DFT results

1. tetragonal AlNaSiSe4 in I-4: DFT (r2SCAN) ΔEf -0.92 eV atom⁻¹
2. orthorhombic WYO4 in Cmmm: DFT-LDA (remark: doubtful: it includes the strain energy of another functional's geometry) ΔEf -2.97 eV atom⁻¹
3. tetragonal MnAg2GeSe4 in I-42m: DFT-LDA (remark: doubtful: it includes the strain energy of another functional's geometry) ΔEf -0.06 eV atom⁻¹
4. orthorhombic W3NbSe8 in Pmm2: rev-vdW-DF2 ΔEf -0.63 eV atom⁻¹
5. Heusler TiCo2Al in Fm-3m: hybrid DFT (HSE06) (remark: doubtful) ΔEf -0.64 eV atom⁻¹ [experiment: formation enthalpy = -220 kJ/mol (powder, 298 K, high-temperature direct synthesis calorimetry)]
6. tetragonal TcNa2FCl5 in I4mm: WC (remark: doubtful: it includes the strain energy of another functional's geometry) ΔEf -1.44 eV atom⁻¹
7. PuO in R-3m: MACE-MPA-0 (machine-learned potential) (remark: doubtful) ΔEf -2.72 eV atom⁻¹
8. Au2GaS3 in Cc: N12 ΔEf -0.11 eV atom⁻¹
9. orthorhombic HgCu2GeTe4 in Ama2: PET-MAD-S 1.6 (machine-learned potential) ΔEf -0.10 eV atom⁻¹
10. hexagonal GaZnHf in P63/mmc: DFT-LDA (remark: doubtful: it includes the strain energy of another functional's geometry) ΔEf -0.43 eV atom⁻¹
11. Y2Ir6Al3B in P-6m2: hybrid DFT (HSE06) ΔEf -0.88 eV atom⁻¹
12. tetragonal Ba2Ca2AsBiS in I4mm: hybrid DFT (HSE06) ΔEf -1.46 eV atom⁻¹
13. hexagonal AgCuGa2O4 in P-6m2: RPA@r2SCAN ΔEf -1.50 eV atom⁻¹
14. monoclinic Sn2Ge3C in Cm: AM05 (remark: doubtful: it includes the strain energy of another functional's geometry) ΔEf 0.38 eV atom⁻¹
15. orthorhombic AlCuW in Imma: DFT (PBEsol) ΔEf -0.10 eV atom⁻¹
16. C7H5I2NO2 in P-1: DFT (r2SCAN) (remark: doubtful: it includes the strain energy of another functional's geometry) ΔEf -0.14 eV atom⁻¹
17. C15 Co2Ta in Fd-3m: OFR2 ΔEf -0.22 eV atom⁻¹
18. tetragonal Ga4Cu3PdBa2 in P-4m2: DFT (r2SCAN) ΔEf -0.36 eV atom⁻¹
19. HgPbSe2 in P-4m2: DFT (r2SCAN) ΔEf -0.32 eV atom⁻¹
20. tetragonal MgLi2GeS4 in I-4: DFT (r2SCAN) ΔEf -1.22 eV atom⁻¹
21. rhombohedral Sn4Ti6Zr in R-3m: PET-MAD-S 1.6 (machine-learned potential) ΔEf -0.45 eV atom⁻¹
22. rhombohedral As4Te3 in R-3m: SevenNet-l3i5 (machine-learned potential) ΔEf 0.02 eV atom⁻¹
23. cubic Ga3Li in Pm-3m: MACE-MPA-0 (machine-learned potential) ΔEf -0.19 eV atom⁻¹
24. rhombohedral Ga4SSe3Te2 in R3m: rev-vdW-DF2 ΔEf -0.36 eV atom⁻¹